Simulation summary

1. ZnCd2SSe2 (Cm), neutral point defect Se_S, 30-atom cell, from the pure elements: PET-OMat-S (machine-learned potential) ΔEf 0.1 eV
2. MgZn4S5 (I-4), (100) slab, 4.3 Å film: r²SCAN+rVV10 EA 4.1 eV
3. Zr2GaBiTe2 (P-4m2), neutral point defect v_Ga, 24-atom cell, from the pure elements: PET-MAD-S 1.6 (machine-learned potential) ΔEf 0.1 eV
4. ZrV2W3Si3 (Amm2): PET-OMat-S (machine-learned potential) enthalpy of formation -0.3 eV/atom
5. WC-type zirconium monotelluride: PBE C33 186.4 GPa, C44 101.2 GPa
6. Na4AsBr (I4/mmm): PBE theoretical highest occupied to lowest unoccupied eigenvalue gap 0.000 eV
7. Cs2PtIBr3 (Amm2), point defect Te_I, 1 in 4: SevenNet-0 (machine-learned potential) energy of substitution 1.2 eV
8. InAlS3 (R-3), (10-10) slab, 5.5 Å film: HSE06@PBE theoretical band gap Eg 2.8 eV
9. Co3Si2 (P-6m2), (11-20) slab, 7.5 Å film: PBEsol density of electronic states g(E) within roughly 0.2 eV on either side of the Fermi level 0.976 states/eV per atom, spin polarization near the Fermi level -33.94 %, largest on-site spin moment 0.772 μ_B
10. ZnSiAsBi (R3m), point defect Sn_As, 1 in 7: PBEsol cell parameter a 4.183 Å, unit-cell parameter c 20.61 Å, mean dopant–neighbour distance over the 4 closest atoms 2.567 Å, volumetric strain based on volume per atom 1.591 %
11. L10 NiCu (P4/mmm), (110) slab, 3.5 Å film: r²SCAN (remark: doubtful: it includes the strain energy of another functional's geometry) specific surface energy 2.0 J/m²
12. SnZnS2 (R3m), atomically thin sheet, 4 layers: rev-vdW-DF2 (remark: doubtful: the gap is so narrow that the bands may be inverted) hole conductivity effective mass (directional harmonic mean) 1.919 m_0
13. orthorhombic zinc monoarsenide, (010) slab, 11.0 Å film: HSE06@PBE theoretical band gap Eg 1.4 eV [experimental value: bulk ZnAs (Pbca): band gap 0.9 eV (diffuse reflectance)]
14. RuNi2Si6 (Immm): PBE lowest zone-centre optic mode frequency (negative when imaginary) 117.9 1/cm
15. Mn2CdSi (P4/mmm), (110) slab, 5.8 Å film: RPBE work function Φ 3.9 eV
16. KNbSe2 (P6_3/mmc), point defect As_Se, under -2% of biaxial strain in the (0001) plane, 1 in 16: PBE energy of substitution 1.3 eV